Computed values

When Y3AlN4 (P-43m) is calculated with DFT-PBE, the calculated electronic band gap is 0.70 eV.
When HfZrO4 (P-4m2) (+1% uniaxial strain along [110]) is calculated with HSE06@PBE, the calculated electronic band gap is 6.23 eV.
We ran MS2 on InGaSTe (Fmmm) (at 1 GPa) and found that its calculated electronic band gap is 0.00 eV.
When La2CH2 (I-4m2) (at 6 GPa) is calculated with DFT-HSE06, the calculated electronic band gap is 0.00 eV.
When a 2D sheet of AlB3N2P2 (-1.5% biaxial strain in its plane) is calculated with DFT-PBE, the calculated electronic band gap is 1.36 eV.
We ran DFT (LDA) on rhombohedral Ga4Se3S (R3m) (+1.6% biaxial strain in the (0001) plane) and found that its calculated electronic band gap is 0.41 eV.
We ran DFT-r2SCAN on tetragonal NiAgIn4 (I422) (+1% biaxial strain in the (001) plane) and found that its calculated electronic band gap is 0.00 eV.
We ran HSE06@PBE on trigonal MgZn2Te3 (P3m1) (+1.6% biaxial strain in the (11-20) plane) and found that its calculated electronic band gap is 1.94 eV.
When tetragonal GeHfO2S (P4/mmm) is calculated with DFT-PBE, the calculated electronic band gap is 0.48 eV.
When B1 SrTe is calculated with GW (G₀W₀@PBE), the calculated electronic band gap is 2.69 eV. In the lab, it shows a smallest direct gap of 3.6 eV (optical spectroscopy).
We ran HSE06@PBE on rhombohedral CdZnTeSe (R3m) (+1.2% shear strain between [1-100] and [0001]) and found that its calculated electronic band gap is 1.54 eV.
When cubic SrTiO3 (Pm-3m) (-1.5% uniaxial strain along [111]) is calculated with GW (G₀W₀@PBE), the calculated electronic band gap is 3.33 eV. In the lab, unstrained SrTiO3 (Pm-3m) shows a band gap of 3.2 eV (powder, photoelectrochemical photocurrent spectrum).
When Pt (+1.6% biaxial strain in the (001) plane) is calculated with revTPSS, the calculated electronic band gap is 0.00 eV. As measured, unstrained Pt (Fm-3m) has a band gap of 0 eV (a metal, no gap).
When Zn2SSe (P-4m2) is calculated with LAK, the calculated electronic band gap is 2.44 eV.
We ran HSE06@PBE on SrSnO3 (P4/mbm) and found that its calculated electronic band gap is 3.65 eV. In the lab, SrSnO3 (Pnma) shows a band gap of 4.16 eV.
When trigonal In2PSb (P3m1) is calculated with PBE+D3(BJ), the calculated electronic band gap is 0.00 eV.
We ran vdW-DF-C09 on LuCuSn (P63mc) (-0.8% biaxial strain in the (10-10) plane) and found that its calculated electronic band gap is 0.00 eV.
We ran DFT (LDA) on rhombohedral Mg3ZnSSe3 (R3m) and found that its calculated electronic band gap is 1.94 eV.
When SmLuCl6 (P-6) is calculated with TPSS, the calculated electronic band gap is 0.00 eV.
When hexagonal GaP (P63mc) (on the lattice of GaAs) is calculated with DFT-HSE06, the calculated electronic band gap is 1.83 eV. Experimentally, GaP (wurtzite, P63mc) has a band gap of 2.13 eV (nanostructure, 4 K).
When orthorhombic H (Cmmm) (+2.25% shear strain between [010] and [100]) is calculated with GW (G₀W₀@LDA), the calculated electronic band gap is 14.09 eV. Measurements on unstrained H2 (solid, P63/mmc) find an optical gap of 11.1 eV (solid hydrogen, absorption edge, approximate).
When a 2D sheet of CdBr2 (on the lattice of CdCl2) is calculated with HSE06@PBE, the calculated electronic band gap is 4.34 eV.
We ran DFT (LDA) on a sheet of Bi3SbSeSTe4 and found that its calculated electronic band gap is 0.78 eV.
We ran HSE06@PBE on 2H-WSe2 (P63/mmc) and found that its calculated electronic band gap is 1.26 eV. As measured, it has a band gap of 1.35 eV (295 K, optical absorption and photoresponse).